Ga4Ca3O9 (Cmm2) was studied in r²SCAN, where its enthalpy of formation equals -2.57 eV atom⁻¹.
Mg3Cs4H10 (Cmce) was studied in r²SCAN, where its enthalpy of formation equals -0.35 eV atom⁻¹.
L12 titanium trialuminide (Pm-3m) was studied in r²SCAN, where its enthalpy of formation equals -0.41 eV atom⁻¹. In the lab, TiAl3 (γ, I4/mmm) shows a formation enthalpy of -142.3 kJ/mol.
PtCeBa2O6 (Fm-3m) was studied in r²SCAN, where its enthalpy of formation equals -2.64 eV atom⁻¹.
Within r²SCAN, Al2GeO6H2 (C2/c) is found to have an enthalpy of formation of -2.31 eV atom⁻¹.
Within r²SCAN, stannite copper zinc silicon sulfide (I-42m) is found to have an enthalpy of formation of -0.68 eV atom⁻¹.
Within r²SCAN, MgP2 (P43212) is found to have an enthalpy of formation of -0.48 eV atom⁻¹.
Y2ScN3 (Immm) was studied in r²SCAN, where its enthalpy of formation equals -1.97 eV atom⁻¹.
Cu2Mg2Ba3P4 (P-3m1) was studied in r²SCAN, where its enthalpy of formation equals -0.99 eV atom⁻¹.
VMnLiF6 (P42nm) was studied in r2SCAN+U, where its enthalpy of formation equals -3.13 eV atom⁻¹.
B19 MoRh (Pmma) was studied in r²SCAN, where its enthalpy of formation equals -0.19 eV atom⁻¹.
YPd2B2C (I4/mmm) was studied in r²SCAN, where its enthalpy of formation equals -0.55 eV atom⁻¹.
Within r2SCAN+rVV10, Mo2WSe6 (P-6m2) is found to have an enthalpy of formation of -0.70 eV atom⁻¹.
Cs3V2Br9 (P63/mmc) was studied in r2SCAN+U+rVV10, where its enthalpy of formation equals -1.55 eV atom⁻¹.
CuLaCaSe3 (Cmcm) was studied in r2SCAN+rVV10, where its enthalpy of formation equals -1.76 eV atom⁻¹.
Within r2SCAN+rVV10, GeBr2F10 (P21/c) is found to have an enthalpy of formation of -1.61 eV atom⁻¹.
Mn3O4 (I41/amd) was studied in r2SCAN+U, where its enthalpy of formation equals -2.06 eV atom⁻¹. In the lab, it shows a formation enthalpy of -1385 kJ/mol, or -2.051 eV/atom (tetragonal, 298 K).
Within r²SCAN, RhBiTeO6 (P-31c) is found to have an enthalpy of formation of -1.16 eV atom⁻¹.
SnGaBaH (P3m1) was studied in r²SCAN, where its enthalpy of formation equals -0.62 eV atom⁻¹.
barite-type barium tetrafluoroberyllate was studied in r²SCAN, where its enthalpy of formation equals -3.94 eV atom⁻¹.
PdSrBaO3 (C2/m) was studied in r²SCAN, where its enthalpy of formation equals -2.24 eV atom⁻¹.
Within r2SCAN+U, W2MnLa2Ba2O12 (R-3m) is found to have an enthalpy of formation of -2.98 eV atom⁻¹.
Within r2SCAN+U, Na4FeO3 (Cc) is found to have an enthalpy of formation of -1.52 eV atom⁻¹. In experiments on it, the formation enthalpy is -1206 kJ/mol (298 K, acid solution calorimetry).
Within r²SCAN, LuPtP (P-6m2) is found to have an enthalpy of formation of -1.42 eV atom⁻¹.
Within r²SCAN, CuAgF4 (P21/c) is found to have an enthalpy of formation of -1.58 eV atom⁻¹.
Within r²SCAN, Pt2La2O7 (Fd-3m) is found to have an enthalpy of formation of -2.12 eV atom⁻¹.
Ca2Ge7O16 (P-4b2) was studied in r²SCAN, where its enthalpy of formation equals -2.12 eV atom⁻¹.
Within r²SCAN, Pd2OCl2 (I41/amd) is found to have an enthalpy of formation of -0.61 eV atom⁻¹.
Within r2SCAN+rVV10, V2O5 (vanadium(V) oxide) (Pnma) is found to have an enthalpy of formation of -2.48 eV atom⁻¹. In the lab, V2O5 (Pmmn) shows a formation enthalpy of -373 kcal/mol (298 K).
ordered Mg0.2Cd0.8S (I-4) was studied in r2SCAN+rVV10, where its enthalpy of formation equals -0.95 eV atom⁻¹.
ZnFeSi2O6 (C2/c) was studied in r2SCAN+U, where its enthalpy of formation equals -2.52 eV atom⁻¹.
Hg3SeS2 (Cmc21) was studied in r2SCAN+rVV10, where its enthalpy of formation equals -0.21 eV atom⁻¹.